formula & space group & system & method & remark & calculated smallest direct gap [eV] & observed \\
\hline
MgCdHg$_2$Te$_4$ & #25 & - & PW91 & - & 0.233 & - \\
GaAl$_2$AsSb$_2$ & #156 & -2.25% biaxial (0001) strain at constant perpendicular cell length & DFT-LDA & - & 0.447 & - \\
hexagonal GST-147 & #164 & biaxially strained by +1% in the (0001) plane & HSE06@PBE & doubtful: the step to a band edge, which was taken from another method's bands, may not hold here & 0.256 & - \\
lithium aluminum disulfide & #156 & biaxially strained by +1.5% in the (0001) plane & r²SCAN & - & 2.051 & - \\
tantalum dioxybromide & #123 & - & HSE06@PBE & - & 3.517 & - \\
HfSnO$_4$ & #65 & biaxially strained by +0.5% in the (001) plane & GGA-PBEsol & - & 2.269 & - \\
Na$_2$TaNbO$_6$ & #123 & - & GGA-PBE & - & 2.013 & - \\
zincblende gallium arsenide & - & -3% biaxial (001) strain at constant perpendicular cell length & GW (G0W0@PBEsol) & - & 1.290 & unstrained GaAs (sphalerite, F-43m): band gap = 1.43 eV (at Γ) \\
wurtzite aluminum nitride & - & biaxially strained by -2.4% in the (0001) plane & GW (G0W0@LDA) & - & 6.464 & unstrained AlN (adamantine, P63mc): band gap = 6.2 eV (300 K) \\
lithium oxide & #225 & biaxially strained by +0.8% in the (111) plane & GW (G0W0@PBE) & - & 7.716 & - \\
pyrochlore La2Ti2O7 & Fd-3m & - & GGA-PBE & - & 2.910 & La2Ti2O7 (monoclinic perovskite, P21): band gap = 3.8 eV \\
Cd$_6$S$_5$Se & #156 & +1.6% biaxial (10$\bar{1}$0) strain at constant perpendicular cell length & GGA-PBEsol & - & 0.612 & - \\
CsPbClI$_2$ & #47 & - & HSE & - & 3.091 & - \\
rutile ZnF2 & P42/mnm & +2.4% biaxial strain in the (001) plane & PBE0@PBE & - & 6.942 & unstrained ZnF2 (P42/mnm): band gap = 7.0 eV \\
In$_2$AlGaO$_6$ & #8 & biaxially strained by -1.5% in the (100) plane & HSE06@PBE & - & 3.961 & - \\
ordered Si$_{0.5}$Ge$_{0.5}$ & #166 & biaxially strained by +1% in the (10$\bar{1}$0) plane & HSE & - & 0.952 & - \\
BaSrZrSnO$_6$ & #216 & biaxially strained by +1.6% in the (001) plane & HSE06@PBE & - & 5.891 & - \\
Ba$_2$BiNbO$_6$ & #25 & - & GGA-PBE & - & 2.220 & Ba2BiNbO6 (double perovskite, R-3): smallest direct gap = 3.24 eV (film, UV-vis transmission and reflection) \\
CaCo$_2$O$_4$ & #59 & - & r²SCAN+rVV10 & - & 1.767 & - \\
InGa$_5$N$_6$ & #146 & +1.6% biaxial (11$\bar{2}$0) strain at constant perpendicular cell length & HSE06@PBE & - & 2.049 & - \\
Rb$_3$BrI$_2$ & #123 & in the Cs$_3$BrI$_2$ lattice & HSE06@PBE & - & 4.304 & - \\
Y$_2$Ga$_3$Al$_3$N$_8$ & #6 & - & HSE & - & 3.728 & - \\
ordered ZnS$_{0.5}$Te$_{0.5}$ & #156 & - & PBEsol0 & - & 1.554 & - \\
ordered Cd$_{0.5}$Zn$_{0.5}$Se & #156 & - & HSE06@PBE & - & 1.579 & Cd0.5Zn0.5Se (alloy, F-43m): band gap = 2.1 eV (experimental value quoted from Adachi's 2009 compilation) \\